Simulation summary

Task: estimate the DFT (r2SCAN) result for TlBi2 in P6/mmm.
Answer: mass density 10.77 g/cm³, E_coh per atom 2.20 eV atom⁻¹ and density of states at the Fermi level 0.473 per eV per atom

Task: estimate the DFT (r2SCAN) result for LiSrH2I in P4/nmm.
Answer: mass density 3.39 g/cm³ and E_coh per atom 2.77 eV atom⁻¹

Task: estimate the DFT-PBEsol result for Mg8Mo5Pd7 in P4/mmm.
Answer: V/N 15.5 Å3/atom

Q: What does DFT (r2SCAN) give for wurtsalt ZnZrN2 in P3m1?
A: The largest principal effective mass of holes is 1.61 m_0, the energy separation to the next band at the valence band maximum is 0.00 eV, the smallest vertical gap to the next band up among states near the conduction band edge is 1.55 eV and the minimum VB1–VB2 splitting over states near the VBM is 0.00 eV.

Q: What does hybrid DFT (HSE06) give for cubic CaTiO3 in Pm-3m?
A: The V/N is 11.3 Å3/atom.
Measurements on CaTiO3 (Pnma) find a volume of 11.18 Å³/atom (diffraction).

Q: What does r²SCAN+rVV10 give for PbGeClF3 in P3m1?
A: The V/N is 18.7 Å3/atom.

Q: What does HSE06, on the structure from r²SCAN give for Y2CSe in R-3m?
A: The electronic contribution to the relative permittivity at the HSE06 level is 11.35.

Task: estimate the r²SCAN+rVV10 result for AgScF6 in P-1.
Answer: ΔEf -2.63 eV atom⁻¹